Compound, Space group, Case, Functional, Remark, Result, measured
Pt3S4SeTe, -, "neutral Te antisite on the Se site in a sheet, 36-atom supercell", HISS, doubtful, conduction band minimum below the vacuum level 3.69 eV, -
BiPd4Pt4, "I4/mmm, No. 139", -, r²SCAN+SOC, doubtful: it includes the strain energy of another functional's geometry, formation energy from the elements -0.07 eV/atom, -
CHf3N4Zr2, "I4mm, No. 107", -, GGA-PBEsol, -, compression modulus 271 GPa, -
Ba3Cu2O5 (010) surface, "Immm, No. 71", 6.1 Å thick, WC, -, conduction band minimum below the vacuum level 2.66 eV, -
Ba3Sr4, "I4/mmm, No. 139", "Ta at the Sr position (next to 6 Ba and 8 Sr), 1 out of 20", GGA-PBEsol, -, mean density of states in a window of roughly ±0.4 eV centred on EF 1.502 states/eV per atom, -
Au3LaSr (010) surface, "Cmcm, No. 63", 14.3 Å thick, r²SCAN+SOC, doubtful: it includes the strain energy of another functional's geometry, specific surface energy 0.74 J m-2, -
CdI6Pb2, "P-31m, No. 162", "free-standing 2D crystal, thickness 1 layer", rev-vdW-DF2, -, ionisation energy 6.45 eV, -
Cu4GeHg2PbS6Se2, "Cm, No. 8", -, r²SCAN, -, V/N 21.9 Å³ per atom, -
Ba2Nb5O9, P4/mmm, "Cl substituting for O (site 1 of 4), 1 in 18", r²SCAN+SOC, -, mean density of states in a window of roughly ±0.4 eV centred on EF 0.217 states/eV per atom, -
Fe4Pd5, "I4/mmm, No. 139", "Cr at the Fe position, 1 out of 12", MACE-MPA-0 (machine-learned potential), doubtful: the result may have an error that comes from the set-up or the analysis, substitution energy E_sub 0.37 eV, -
Ni2Si2Zr (100) surface, "I4/mmm, No. 139", 11.2 Å thick, DFT-LDA, -, mean density of states in a window of roughly ±0.2 eV centred on EF 0.763 states/eV per atom, -
Al2AsIn3P4 (010) surface, "Imm2, No. 44", 6.1 Å thick, GGA-PBEsol, -, conduction band minimum below the vacuum level 4.94 eV, -
S2Sc3Se2 (001) surface, "C2/m, No. 12", 6.4 Å thick, r²SCAN, -, specific surface energy 0.50 J m-2, -
Sc3CP, Cmcm, "(110) surface, 10.0 Å film", GGA-PBEsol, -, specific surface energy 1.87 J m-2, -
EuHg3 (0001) surface, "P63/mmc, No. 194", 10.1 Å thick, HSE, not the ground state, net spin moment 1.81 μB/atom, -
CoGa3Ni2, "P4/mmm, No. 123", -, r²SCAN, -, lattice parameter a 2.815 Å; lattice constant c 8.925 Å; crystal density 9.051 g cm⁻³; average distance from each atom to its closest neighbor 2.480 Å; shortest interatomic distance 2.473 Å, -
CrMg2N4Sr, "Pmn21, No. 31", -, r²SCAN, -, calculated band gap 1.87 eV, -
Cl2I4Rb2Zr, "C2/m, No. 12", -, sX-LDA, -, calculated band gap 2.51 eV, -
TiCu2Al, P63/mmc, "(10-10) surface, 3.5 Å film", GGA-PBEsol, -, mean density of states in a window of roughly ±0.2 eV centred on EF 1.181 states/eV per atom, -
Fe2VZn3, "P4/mmm, No. 123", -, HSE, -, calculated band gap 0.00 eV, -
CoFe4Zr5, "P4/mmm, No. 123", -, HSE, -, net spin moment 0.49 μB/atom, -
platinum disulfide, "Pbca, No. 61", "free-standing 2D crystal, thickness 1 layer", vdW-DF-cx, -, calculated min. direct gap 1.977 eV, -
AlAsIn2Sb2, "Pm, No. 6", "neutral In antisite on the Al site (next to 2 As and 2 Sb), 24-atom supercell, elemental reference states", PET-MAD-S 1.6 (machine-learned potential), -, formation enthalpy 0.10 eV, -
cubic zirconium vanadate, "Pa-3, No. 205", "Re at the Zr position, 1 out of 4", HSE, doubtful, substitution energy E_sub 7.91 eV, -
MnAl6, Cmcm, "Cd substituting for Al (site 1 of 3), 1 in 36", r²SCAN, -, mean density of states in a window of roughly ±0.4 eV centred on EF 0.337 states/eV per atom, -
Pt3Rh5 (110) surface, "P4/mmm, No. 123", 3.8 Å thick, r²SCAN, -, calculated band gap 0.00 eV, -
Ag2AlF7Zn, "Imma, No. 74", -, B3PW91, -, calculated largest energy gap near the Fermi level 4.052 eV; calculated electronic gap between occupied and empty levels 4.052 eV, -
ordered GaP0.5As0.5, "Cm, No. 8", "O at the P position (site 1 of 2), biaxial ε∥ = +2% in (010) ({110} in cubic indices), 25% O", GGA-PBEsol, -, lattice parameter a 13.26 Å; unit-cell edge length b 3.801 Å; lattice constant c 6.930 Å; average bond length at the dopant site (4 nearest neighbors) 2.183 Å; atomic volume change ΔΩ/Ω0 -2.145 %, -
S2SeTe3Zn6, "P1, No. 1", -, vdW-DF-cx, -, electron effective mass m* 0.11 m_e, -
TbTl3, Pm-3m, -, GGA-PBEsol, not the ground state, V/N 25.7 Å³ per atom, volume 25.66 Å³/atom (diffraction)
RbMgCrF6, P312, "(11-20) surface, 10.5 Å film", TASK, -, net spin moment 0.33 μB/atom, -
TlTaF6, R-3, -, AM05, -, calculated largest energy gap near the Fermi level 5.051 eV; calculated electronic gap between occupied and empty levels 5.051 eV, -